PbGe11 (P3m1, No. 156)
functional: RPBE
volume: 27.0 Å³/atom

VMoTe4 (P-6m2, No. 187)
functional: rev-vdW-DF2
density: 7.224 g/cm³
mean distance to the nearest neighbour: 2.716 Å
lattice constant a: 3.559 Å
lattice constant c: 13.78 Å
mean distance from the V site to its 6 nearest neighbours: 2.698 Å

InAl2NP2 (P3m1)
functional: PET-MAD-S 1.6+D3(BJ) (machine-learned potential)
volume: 18.4 Å³/atom

MgZnO2 (P3m1), +1.2% biaxial strain in the (0001) plane
functional: PET-OMAD-S (machine-learned potential)
energy relative to the unstrained cell: 2.038 meV/atom
mean in-plane stress, positive in tension: 2.254 GPa

LiIO3 (P63, No. 173), -1% biaxial strain parallel to (0001)
functional: PW91
energy relative to the unstrained cell: 0.954 meV/atom
mean in-plane stress, positive in tension: -1.184 GPa

CaGa2As2 (P21/c, No. 14)
functional: PET-OMat-S (machine-learned potential)
volume: 23.5 Å³/atom

Hf4TaC5 (I4/mmm, No. 139)
functional: WC
density of states within about 0.2 eV of the Fermi level: 0.185 states/eV per atom

Na2Cd3Te4 (P-43m, No. 215), at 1.5 GPa
functional: PBE+D3(BJ)
calculated smallest direct gap: 1.212 eV

TiTaVSi6 (P2, No. 3)
functional: PET-MAD-S 1.6 (machine-learned potential)
volume: 13.5 Å³/atom

Pb3Ge5S3Se5, sheet
functional: optB88-vdW
calculated band gap: 0.96 eV

Na (I4/mmm, No. 139)
functional: PBEsol
density: 1.052 g/cm³
mean distance to the nearest neighbour: 3.612 Å
lattice constant a: 4.178 Å
lattice constant c: 4.158 Å
mean distance from the Na site to its 10 nearest neighbours: 3.721 Å
observed: Na (Im-3m): density = 0.98 g/cm³ (from specific gravity)

rutile VO2 (P42/mnm)
functional: PBE
density: 4.602 g/cm³
mean distance to the nearest neighbour: 1.925 Å
lattice constant a: 4.588 Å
lattice constant c: 2.843 Å
shortest distance from V to another atom: 1.925 Å
observed: density = 4.65 g/cm³ (C4 (rutile type)), a = 4.55, c = 2.86 Å (rutile, high-temperature phase, above 68 C)

Cr3Nb3C4 (P-3m1, No. 164), at 5 GPa
functional: PBE
density of states within about 0.2 eV of the Fermi level: 0.936 states/eV per atom

TiLi2Al (Fm-3m, No. 225)
functional: PET-OMat-S (machine-learned potential)
longitudinal speed of sound in a polycrystal: 6.504 km/s
transverse speed of sound in a polycrystal: 3.977 km/s
elastic Debye temperature: 531.6 K

B2 AuZn
functional: PBEsol
volume: 15.3 Å³/atom
observed: volume = 15.58 Å³/atom (diffraction)

PtS2 (P-3m1, No. 164), +0.8% strain applied along the [1-100] axis
functional: PBE+D3(BJ)
lattice constant a: 3.599 Å
lattice constant c: 4.646 Å
density: 8.303 g/cm³
mean distance to the nearest neighbour: 2.393 Å
shortest distance from Pt to its first shell of neighbours: 2.393 Å
longest distance from Pt to its first shell of neighbours: 2.398 Å
observed: unstrained PtS2 (CdI2 type, P-3m1): a = 3.537 Å; unstrained PtS2 (hexagonal, P-3m1): density = 7.66 g/cm³ (powder)

Al2PSb (P3m1, No. 156), -3% strain applied along the [11-20] axis
functional: PBE+D4
remark: without LO-TO splitting
top optical phonon: 425 cm-1

CoNi4Si10 (Immm, No. 71), +1.2% biaxial strain parallel to (001)
functional: GFN1-xTB (tight binding)
energy relative to the unstrained cell: 1.857 meV/atom
mean in-plane stress, positive in tension: 1.438 GPa

ZrSnS3Se (P3m1, No. 156)
functional: r²SCAN
calculated band gap: 0.84 eV

CsCl-type RuSi (Pm-3m, No. 221)
functional: LDA
remark: without LO-TO splitting
top optical phonon: 238 cm-1

Sr2ZrO4 (Pbam, No. 55), -1% biaxial strain parallel to (010)
functional: PBE
mean electron mass: 0.73 m_e

NaNbO3 (Amm2, No. 38)
functional: PBE
calculated band gap: 1.98 eV
observed: NaNbO3 (Pbcm): band gap = 3.28 eV (approximate)

Hf3ZrO8 (Amm2)
functional: PBE
energy of formation: -3.49 eV/atom

As4Se3S3, sheet, +4% uniaxial strain along a shortest lattice vector, other dimensions held
functional: PBEsol
remark: doubtful
ionization energy: 5.50 eV

cubic SrF2 (Fm-3m, No. 225)
functional: PBE
volume: 16.7 Å³/atom
observed: volume = 16.26 Å³/atom (diffraction)

Ga2Al5 (C2/m, No. 12)
functional: PBEsol
volume: 16.5 Å³/atom

eta-AuSn4 (Ccce), -0.75% biaxial strain in the (001) plane
functional: PBEsol
volume: 24.5 Å³/atom
observed: unstrained AuSn4 (Aea2): volume = 24.84 Å³/atom (diffraction)

AuAlO2 (P4/mmm, No. 123)
functional: PBE+D3(BJ)
density: 8.439 g/cm³
mean distance to the nearest neighbour: 2.015 Å
lattice constant a: 3.611 Å
lattice constant c: 3.863 Å
mean distance from the Al site to its 4 nearest neighbours: 1.806 Å

BiAsSTe2 (R3m), on the lattice of BiSbSTe2
functional: MACE-MPA-0+D3(BJ) (machine-learned potential)
lowest optical phonon at the zone centre (negative if imaginary): 27.08 cm⁻¹

Zr2TaNbN4 (Pmm2, No. 25), +2% equibiaxial strain in (001), other strain components zero
functional: PET-MAD-S 1.6 (machine-learned potential)
energy relative to the unstrained cell: 16.53 meV/atom
mean in-plane stress, positive in tension: 11.43 GPa

rhombohedral KNbO3, -1% strain applied along the [0001] axis
functional: PBE
calculated smallest direct gap: 3.308 eV

TaV2MoSe6 (R3, No. 146)
functional: r²SCAN
calculated band gap: 0.00 eV